DFT results

Ag2BiAsO6 (C2)
functional: GAM
theoretical VBM–CBM gap: 0.0 eV

T-yttrium niobate
functional: PBEsol
theoretical VBM–CBM gap: 3.8 eV
expt.: YNbO4 (C2/c): band gap 4.1 eV (powder, absorption edge and luminescence excitation)

InAl2PBi2 (P3m1)
functional: r2SCAN+D4
theoretical VBM–CBM gap: 0.0 eV

Al2GaBAs4 (Pm)
functional: optPBE-vdW
theoretical VBM–CBM gap: 0.8 eV

ordered Mg0.75Zn0.25S0.25Te0.75 (R3m)
functional: TM
theoretical VBM–CBM gap: 1.8 eV

NaMgP (sodium magnesium phosphide) (P4/nmm)
functional: r2SCANh
theoretical VBM–CBM gap: 2.8 eV

Ga2Ir3RuCa4Si2 (Fmm2)
functional: PBEsol
theoretical VBM–CBM gap: 0.0 eV

Ga6As5Sb (P-4m2)
functional: r2SCAN+D3(BJ)-ATM
theoretical VBM–CBM gap: 0.7 eV